Calculated properties

CdCo2P2 (space group I4/mmm), (100) plane strained biaxially by +1.5% / r²SCAN (remark: without LO-TO splitting) / highest phonon wavenumber at q = 0 (without LO–TO splitting) 434 cm^-1
LuAl (space group Pm-3m) / PBEsol (remark: without LO-TO splitting) / highest phonon wavenumber at q = 0 (without LO–TO splitting) 241 cm^-1
Li3PSe4 (space group I-42m) / PBEsol (remark: without LO-TO splitting) / highest phonon wavenumber at q = 0 (without LO–TO splitting) 424 cm^-1
Y2ScInN4 (space group Cmmm), ε = -3% along [010], all other strain components zero / SevenNet-l3i5 (machine-learned potential) (remark: without LO-TO splitting) / highest phonon wavenumber at q = 0 (without LO–TO splitting) 612 cm^-1
pseudowollastonite-type SrSiO3 / PBEsol (remark: without LO-TO splitting) / highest phonon wavenumber at q = 0 (without LO–TO splitting) 1122 cm^-1
Hg3S2Se (space group P31m) / Stillinger-Weber (force field) (remark: without LO-TO splitting) / highest phonon wavenumber at q = 0 (without LO–TO splitting) 343 cm^-1
ZrSi2 (space group Cmcm), pressurized to 12 GPa / r²SCAN (remark: without LO-TO splitting) / highest phonon wavenumber at q = 0 (without LO–TO splitting) 496 cm^-1
AlSb (space group P63/mmc) / LDA (remark: without LO-TO splitting) / highest phonon wavenumber at q = 0 (without LO–TO splitting) 269 cm^-1; vs experimental value: AlSb (F-43m): highest zone-centre phonon 319 cm⁻¹ (infrared reststrahlen reflectivity)
anti-ReO3 Cu3N, (110) plane strained biaxially by +2.4% / PBEsol+U (remark: without LO-TO splitting) / highest phonon wavenumber at q = 0 (without LO–TO splitting) 694 cm^-1; vs experimental value: Cu3N (cubic anti-ReO3, Pm-3m): highest zone-centre phonon 629.1 cm⁻¹ (film, FTIR reflectivity and transmissivity)
ZrS2 (space group P63mc) / HSE06+D3 (remark: without LO-TO splitting) / highest phonon wavenumber at q = 0 (without LO–TO splitting) 361 cm^-1; vs experimental value: ZrS2 (1T trigonal (phase I), P-3m1): highest zone-centre phonon 332.7 cm⁻¹ (powder, Raman scattering)
Y3ScO6 (space group R-3), ε = +2% along [11-20], all other strain components zero / PBEsol (remark: without LO-TO splitting) / highest phonon wavenumber at q = 0 (without LO–TO splitting) 609 cm^-1
RbYS2 (space group P63/mmc), (10-10) plane strained biaxially by +1.5% / r²SCAN (remark: without LO-TO splitting) / highest phonon wavenumber at q = 0 (without LO–TO splitting) 309 cm^-1
BaO (space group P42/mnm) / PBEsol (remark: without LO-TO splitting) / highest phonon wavenumber at q = 0 (without LO–TO splitting) 386 cm^-1; vs experimental value: BaO (Fm-3m): highest zone-centre phonon 146 cm⁻¹ (infrared TO mode)
CaNiAsN (space group P4/nmm) / PBEsol (remark: without LO-TO splitting) / highest phonon wavenumber at q = 0 (without LO–TO splitting) 780 cm^-1
ordered Mg0.5Zn0.5S (space group P-4m2), (001) plane strained biaxially by -1% / PBEsol (remark: without LO-TO splitting) / highest phonon wavenumber at q = 0 (without LO–TO splitting) 357 cm^-1
TaNbInC (space group P-6m2) / PBEsol (remark: without LO-TO splitting) / highest phonon wavenumber at q = 0 (without LO–TO splitting) 667 cm^-1